According to DFT (r2SCAN), MnRh2Se4 [Fd-3m] has a pressure coefficient of the band gap dE_g/dP of -5.9 meV/GPa, a theoretical dE_g/d ln V of 0.51 eV, a theoretical volume deformation potential of the minimum direct band gap of 0.37 eV, a logarithmic volume derivative of the magnetic moment of 0.26 and a bulk modulus under hydrostatic loading of 87.2 GPa.
At the DFT (r2SCAN) level, Ba3Th2PuN6 [C2/m] shows a partial DOS of Ba 5d states at E_F per eV and Ba atom of 0.007, a partial DOS of Th 6d states at E_F per eV and Th atom of 0.003, a partial DOS of Th 5f states at E_F per eV and Th atom of 0.003, a partial DOS of Pu 6d states at E_F per eV and Pu atom of 0.002, a partial DOS of Pu 5f states at E_F per eV and Pu atom of 0.074 and a partial DOS of N 2p states at E_F per eV and N atom of 0.010.
According to r2SCAN+rVV10 shifted to the HSE06 gap, C10H12Cl2CuN4O2 [P-1] has a real part of the refractive index at 589 nm with the electric field 38° off the a axis of 1.64, an index of refraction at 25° to the b-axis for a wavelength of 589 nm of 2.02 and a n (λ = 589 nm, E at 33° to c) of 2.45.
According to r2SCAN+rVV10, C9H14N4NiS4 [P-1] has an E_f of -0.05 eV/atom.
At the r2SCAN with spin–orbit coupling level, C2H12N6O6S2Zn [Fdd2] shows a hole-band spin splitting of 1 meV and a conduction band spin-splitting energy of 0.00 meV.
According to r2SCAN+U, KNiPO4·H2O [Pmn2_1] has a P 3p electron count per atom (filled states) of 1.1, a DOS-weighted average of E − E_VBM over occupied P 3p states of -4.95 eV, an O 2p electron count per atom (filled states) of 5.1 and a DOS-weighted average of E − E_VBM over occupied O 2p states of -3.16 eV.
According to hybrid DFT (HSE06), Ba2Cu2FeF12 [P-1] has a theoretical band-gap energy of 0.69 eV.
At the r2SCAN+rVV10 level, Cs4HTeBr [I4mm] shows a V_zz at the H nucleus of -0.049 ×10²¹ V/m², a quadrupole asymmetry parameter for hydrogen of 0.00, a modulus of the hydrogen nuclear quadrupole coupling e²Qq/h of 0.0034 MHz, a highest NQR transition frequency for H of 0.0025 MHz, a V_zz at the Te nucleus of -2.11 ×10²¹ V/m² and a quadrupole asymmetry parameter for tellurium of 0.00.
According to r2SCAN+rVV10, C14H20N2O [P-1] has a density of states effective mass for electrons of 4.3 m0, an effective conduction band density of states (300 K) of 2.2e+20 cm^-3, an energy of the next conduction band above the lowest one of 0.01 eV, a m_h of 11 m0, a density-of-states mass m_d* for holes of 7.3 m0 and a VB effective density of states at 300 K of 5e+20 cm^-3.
At the r2SCAN+rVV10 level, VSeCl [C2/m] shows an effective mass of holes within the layers of 4.7 m0, a density-of-states mass m_d* for holes of 4.1 m0, a VB effective density of states at 300 K of 2e+20 cm^-3, an energy separation to the next valence band of the same spin of 0.21 eV and an absolute energy difference between the majority- and minority-spin VBMs of 0.96 eV.
According to hybrid DFT (HSE06), NaLi2CuH4 [I-42m] has a theoretical lowest direct bandgap of 4.36 eV and a theoretical E_g (with SOC) of 3.20 eV.
According to DFT (r2SCAN), YMgCu2 [Fm-3m] has a perceptual lightness L* of 79, a colour parameter a* of 7, a colour coordinate b* of 33 and a CIE 1976 a,b chroma of 33.
According to DFT (r2SCAN), NaDy(SO4)2·H2O [P3_121] has a m_h* (ab plane) of 6.7 m0.
At the DFT (r2SCAN) level, CaNiCuAs2 [I-4m2] shows an absorption cross section per particle volume (C_abs/V) for a small sphere immersed in water, 400 to 700 nm of 20 μm²/μm³ and an absorption cross section per particle volume (C_abs/V) for a small sphere immersed in water, 700 to 1350 nm of 7.1 μm²/μm³.
According to DFT (r2SCAN), LaPdF6 [Fm-3m] has an energy above the convex hull of 149 meV atom⁻¹, a cohesive energy (E_coh) of 4.51 eV/atom and a calculated density of 3.65 g/cm³.
At the r2SCAN with spin–orbit coupling level, Hf2ON2 [P1] shows a hole-band spin splitting of 8 meV, a linear-in-k valence-band spin-splitting parameter of 0.13 eV Å and a conduction band spin-splitting energy of 0.00 meV.
According to DFT (r2SCAN), Y3Ag2Zn4 [C2/m] has a partial DOS of Y 4d states at E_F per eV and Y atom of 1.23, a partial DOS of Ag 4d states at E_F per eV and Ag atom of 0.059 and a partial DOS of Zn 3d states at E_F per eV and Zn atom of 0.010.
According to r2SCAN+rVV10, Sr3SnN [P63/mmc] has a theoretical E_g (with SOC) of 0.00 eV.
At the DFT (r2SCAN) level, Ga6Al [P4/nbm] shows a ħω_p (intraband, unscreened) of 6.58 eV, a smallest principal Drude plasma energy ħω_p of 6.48 eV, a lowest plasmon energy of 13.79 eV, a localised surface plasmon Q factor (−ε_1/ε_2) for 633 nm light of 1.3, a solar absorptivity of the opaque material of 16 % and a visible light transmittance of a 10 nm film of 8 %.
According to hybrid DFT (HSE06), Cs2PdI3Br [Amm2] has a theoretical band-gap energy of 1.96 eV.
According to r2SCAN+rVV10, Ag6BiCl12 [R-3] has a density of states at the Fermi level of 0.60 per eV per atom.
According to DFT (r2SCAN), CaVO2(PO4) [P2_1/c] has a pressure coefficient of the band gap dE_g/dP of 16.0 meV/GPa, a theoretical dE_g/d ln V of -1.41 eV, a theoretical volume deformation potential of the minimum direct band gap of -1.87 eV and a bulk modulus under hydrostatic loading of 88.2 GPa.
According to r2SCAN shifted to the HSE06 gap with spin–orbit coupling, Bi2SnS4 [C2/m] has a theoretical onset energy in excess of the band gap E_g of 0.29 eV, a lowest photon energy with direct absorption coefficient α_dir ≥ 10 μm⁻¹ of 1.38 eV, a direct absorption coefficient at 589 nm of 20 per μm and an ideal solar cell efficiency for a 0.5 μm thick absorber with direct absorption only of 6.5 %.
At the DFT (r2SCAN) level, CaMgPd4Sn2 [R-3m] shows a V_zz at the Ca nucleus of -1.27 ×10²¹ V/m², a quadrupole asymmetry parameter for calcium of 0.00, a modulus of the calcium nuclear quadrupole coupling e²Qq/h of 1.25 MHz, a highest NQR transition frequency for Ca of 0.268 MHz, a V_zz at the Mg nucleus of -0.59 ×10²¹ V/m² and a quadrupole asymmetry parameter for magnesium of 0.00.
At the DFT (r2SCAN) level, Hf3Ti2In4 [C2/m] shows an E_f of -0.21 eV/atom.
According to DFT (r2SCAN), Ti4GaSn [C2/m] has a G of 71.1 GPa, a Young's modulus (Y) of 179 GPa, a negative ratio of transverse to axial strain of 0.26, a calculated density of 6.12 g/cm³, a bulk modulus under hydrostatic loading of 125 GPa and a universal anisotropy of 1.1.
According to r2SCAN+U, MgFeAl6Si2O12(BO3)2 [Pmc21] has a magnetization M of 0.00 μB/atom.
At the r2SCAN+rVV10 level, In3TeSe3 [R-3] shows a G of 15.3 GPa, a Young's modulus (Y) of 39.7 GPa, a negative ratio of transverse to axial strain of 0.29, a calculated density of 5.69 g/cm³, a bulk modulus under hydrostatic loading of 30.0 GPa and a universal anisotropy of 1.2.
At the DFT (r2SCAN) level, Ta3V2W [Cmmm] shows a V_zz at the W nucleus of 3.81 ×10²¹ V/m² and a quadrupole asymmetry parameter for tungsten of 0.76.
At the r2SCAN+rVV10 level, C14H12N2O8 [P-1] shows a volume per atom of 8.8 Å3/atom. In experiments on it, the volume is 9.26 Å³/atom (180 K, diffraction).
At the DFT (r2SCAN) level, FrRh(SO4)2 [P-1] shows a Rh 4d electron count per atom (filled states) of 7.3, a DOS-weighted average of E − E_VBM over occupied Rh 4d states of -2.05 eV, a S 3p electron count per atom (filled states) of 1.2, a DOS-weighted average of E − E_VBM over occupied S 3p states of -7.41 eV, an O 2p electron count per atom (filled states) of 4.9 and a DOS-weighted average of E − E_VBM over occupied O 2p states of -4.25 eV.
According to DFT (r2SCAN), La2Pd4AgSi3 [P-4m2] has a plasma energy of 4.28 eV, a root mean square (RMS) electron velocity on the Fermi surface of 4.99 ×10⁵ m/s, a product of resistivity and mean free path of 14.6 ×10⁻¹⁶ Ω m², an ω_p,min of 3.29 eV, an ω_p,max of 4.70 eV and an electrical resistivity times electron mean free path (ρ·λ) for transport along the best axis of 12.3 ×10⁻¹⁶ Ω m².